Computed values

Formula  Space group  System  experiment  Method  Result
Mg8AgLu2LiS12  C2, no. 5  -  -  DFT-r2SCAN  density 3.93 g/cm³; energy above competing phases 17 meV/atom; cohesive energy 4.28 eV/atom
zinc-blende BeO  -  temperature: 300, grain: 20  BeO (P63mc): thermal conductivity 272 W/(m K) (ceramic, 300 K, 2% porosity)  DFT-r2SCAN  lattice thermal conductivity along c at 300 K by the Boltzmann equation in r2SCAN 458.46 W/(m K)
W2Li2O7  C2, no. 5  -  W2Li2O7 (P-1): volume 12.26 Å³/atom (diffraction)  r2SCANh  volume 12.0 Å³/atom
Al3Hf2C4  P6_3/mmc, no. 194  -  -  DFT-r2SCAN  bulk modulus 207 GPa
TaKO3  Pm-3m, no. 221  temperature: 300  thermal conductivity 13.4 W/(m K) (300 K, 3-omega)  Boltzmann equation in the hybrid HSE06  mean lattice thermal conductivity in HSE06 at 300 K 6.6 W/(m K); lattice thermal conductivity in its worst direction at 300 K by the Boltzmann equation in HSE06 6.57 W/(m K); ratio of the best direction's lattice thermal conductivity to the worst's at 300 K by the Boltzmann equation in HSE06 1.00; mean width of the phonons, as a share of their frequency, at 300 K by the Boltzmann equation in HSE06 4.34 %; share of the lattice thermal conductivity that is tunnelling between modes at 300 K by the Boltzmann equation in HSE06 10.89 %
GaAuO2  R-3m, no. 166  -  -  DFT-r2SCAN  shear modulus 60 GPa; Young's modulus 162 GPa
SrGe5P6Se18  Pc, no. 7  -  -  DFT-HSE06  calculated band gap with spin-orbit coupling 2.03 eV
V7InO18  P-1, no. 2  -  -  r2SCAN+U  bulk modulus 37 GPa
HgSr4Si  Pmn2_1, no. 31  -  -  DFT-r2SCAN  density 4.47 g/cm³; energy above competing phases 46 meV/atom; cohesive energy 2.44 eV/atom; states at Fermi level 0.42 per eV per atom
In2CuNaTe4  I-4, no. 82  -  -  DFT-r2SCAN  bulk modulus 36 GPa
ZnTeO4  P2/c, no. 13  -  -  G0W0 with spin-orbit coupling  calculated band gap 3.17 eV
In5Ta5O4(CN2)F20  Pm  no spin  -  DFT-HSE06  calculated band gap 4.24 eV